First-principles data

PBEsol+D3 gives Mg3Cd3S4Se2 (space group P3m1) (+3% biaxial strain in (0001), no Poisson relaxation) a calculated energy gap of 1.34 eV. vdW-DF2 gives Sc5PdGa4 (space group P4/mmm) a calculated energy gap of 0.00 eV. HSE06 gives Sn2PtSe6 (space group P-3m1) (cell parameters taken from Sn2PtS6) a calculated energy gap of 0.34 eV. r2SCAN predicts that CoNiGe2Si2 (space group R3m) (at 7.5 gigapascals) has a calculated energy gap of 0.00 eV. HSE06+D3(BJ) gives B2Br3I3 (space group P-6) (at 3 gigapascals) a calculated energy gap of 3.19 eV. PBEsol+DMFT gives BaSrNi2Zn2Ge4 (space group C222) (at 4 GPa) a calculated energy gap of 0.00 eV. HSE06 gives MgHgCd2Te4 (space group R3m) (on the lattice of MgHgZn2Te4) a calculated energy gap of 1.41 eV. LDA gives ScGaN2 (space group P3m1) a calculated energy gap of 2.28 eV. HSE06 gives Nb4Co3 (space group P6/mmm) a calculated energy gap of 0.00 eV. HSE06 gives SnMoS4 (space group P2/m) (remark: doubtful: a missing or small moment may come from starting with too little spin, or none) a calculated energy gap of 0.00 eV. optB88-vdW gives Ga6AsP5 (space group R3) a calculated energy gap of 1.25 eV. HSEsol+SOC predicts that Sc4CdCu2Zn (space group R-3m) (ε_biax = -1.5% in the (0001) plane) has a calculated energy gap of 0.00 eV. B1WC predicts that HgN3 (space group P2_1/c) (at 0.5 gigapascals) has a calculated energy gap of 3.44 eV. HSE06 gives SiSeS (space group P2/m) a calculated energy gap of 0.91 eV. HISS gives MnCoF6 (space group R-3) a calculated energy gap of 3.11 eV. PBEsol predicts that In4GaAlAs6 (space group Cm) has a calculated energy gap of 0.00 eV. LDA gives Rb2TiBr4I2 (space group C2/m) a calculated energy gap of 1.08 eV. r2SCAN gives NaAu3HfTe4 (space group P-43m) (+1.2% biaxial strain in the (001) plane) a calculated energy gap of 0.77 eV. PBEsol gives MoZn (space group I4/mmm) (+1% biaxial strain in the (100) plane) a calculated energy gap of 0.00 eV. rVV10 gives Zr2NbMoS8 (space group Imm2) a calculated energy gap of 0.00 eV. HSE06 predicts that chalcopyrite ZnSiP2 has a calculated energy gap of 2.00 eV. As measured, it has a band gap of 2.07 eV (chalcopyrite). HSE06 predicts that UAs2 (space group Pnma) (ε_biax = +2.4% in the (100) plane) has a calculated energy gap of 0.00 eV. In experiments on unstrained UAs2 (P4/nmm), the band gap is 0 eV (a metal, no gap). HSE06 predicts that Sb2S2Se (space group Immm) has a calculated energy gap of 0.26 eV. Measurements on Sb2S2Se (alloy, Pnma) find a band gap of 1.42 eV (film, optical transmission). HSE06+D3(BJ) gives NbMoWReSe8 (space group Pmm2) (ε_biax = +1.5% in the (010) plane) a calculated energy gap of 0.00 eV.